Computed values

Crystal; Space group; Case; experiment; Method; Remark; ΔE_f [eV/atom]
Ta3WN4; Imm2; -; -; DFT-PBEsol; -; -1.11
ordered In0.25Ga0.25Al1.5BAs3; P1, triclinic; -; -; MACE-MPA-0 (machine-learned potential); -; -0.10
Sc2Ge2Se5; P-3m1, trigonal; isolated sheet, 1 layer; -; rev-vdW-DF2; -; -1.01
PdTa2S3Se3; Cm, monoclinic; -; -; PET-OMat-S (machine-learned potential); doubtful: it includes the strain energy of another functional's geometry; -0.74
GePb2SiC3Sn; Pmm2, orthorhombic; -; -; DFT (r2SCAN); -; 0.84
LaLu3Zr4O14; R-3m, rhombohedral; -; -; DFT-PBEsol; -; -3.49
L12 TiNi3; -; -; TiNi3 (DO24, P63/mmc): formation enthalpy -140 kJ/mol; MACE-MPA-0 (machine-learned potential); -; -0.46
GaB3P4; P-43m, cubic; -; -; MS2; -; -0.25
SnPtS4; C2/m, monoclinic; isolated sheet, 1 layer; -; DFT (LDA); doubtful: it includes the strain energy of another functional's geometry; -0.50
TiRuGe2O8; Imm2, orthorhombic; -; -; SevenNet-0 (machine-learned potential); -; -1.79
zinc tungstate; C2/c, monoclinic; -; ZnWO4 (monoclinic, P2/c): formation enthalpy -1273.8 kJ/mol, or -2.2003 eV/atom (298 K); r2SCAN+rVV10; -; -2.12
ordered Ga0.25Al0.75N; Cm, monoclinic; -; -; DFT-PBE; -; -1.17
YScIn2N4; Cm, monoclinic; -; -; PET-OMAD-S (machine-learned potential); -; -0.88
GaInO3; R3c, rhombohedral; -; -; DFT-PBEsol; -; -1.78
Ga2ScN3; Cm, monoclinic; -; -; AM05; doubtful: it includes the strain energy of another functional's geometry; -0.85
ordered In0.4Al0.6As; Imm2, orthorhombic; -; -; DFT-PBEsol; -; -0.33
Ta2W4CN5; Cm, monoclinic; -; -; DFT-PBEsol; -; -0.61
BiTeI; P3m1; -; formation enthalpy -82.58 kJ/mol (298 K, EMF data of Aliev and Babanly 2008); PET-OMat-S+D3(BJ) (machine-learned potential); -; -0.49
NbWAl6; P4/mmm; -; -; WC; -; -0.27
CaAl2C2; P2/m, monoclinic; -; -; DFT-PBEsol; doubtful: it includes the strain energy of another functional's geometry; 0.20
ordered Sn0.5Ge0.5S; Pmc21, orthorhombic; -; -; rVV10; -; -0.52
ordered Hf0.5Zr0.5Se1.25S0.75; -; isolated sheet; -; PET-OMAD-S (machine-learned potential); -; -1.42
iron phosphorus trisulfide; C2/m, monoclinic; -; -; MACE-MPA-0 (machine-learned potential); doubtful: it includes the strain energy of another functional's geometry; -0.23
antifluorite sodium selenide; -; -; formation enthalpy -342 kJ/mol, or -1.18 eV/atom (298 K, thermochemical tables); PET-OMAD-S (machine-learned potential); -; -1.04
Hf2P3I3; Pm, monoclinic; -; -; PET-OMAD-S (machine-learned potential); doubtful: it includes the strain energy of another functional's geometry; -0.48
MoTaO4; P-421m, tetragonal; -; -; DFT-PBEsol; doubtful: it includes the strain energy of another functional's geometry; -2.33
Ni4Bi3AsP4; P1, triclinic; -; -; DFT (r2SCAN); doubtful: it includes the strain energy of another functional's geometry; -0.10
HfPt2Se3S2Te; Cm, monoclinic; -; -; PBE+D3(BJ); -; -0.64
ordered Mg0.5Zn0.5GeO3; R3, rhombohedral; -; -; DFT-PBE; -; -1.82
ordered AcOBr0.75Cl0.25; I4mm, tetragonal; -; -; DFT (r2SCAN); -; -3.40
Sr2RuSnO6; I4/m, tetragonal; -; -; DFT (LDA); not the ground state; -2.31
Ba2YTaO6; Fm-3m; -; -; DFT (r2SCAN); -; -3.52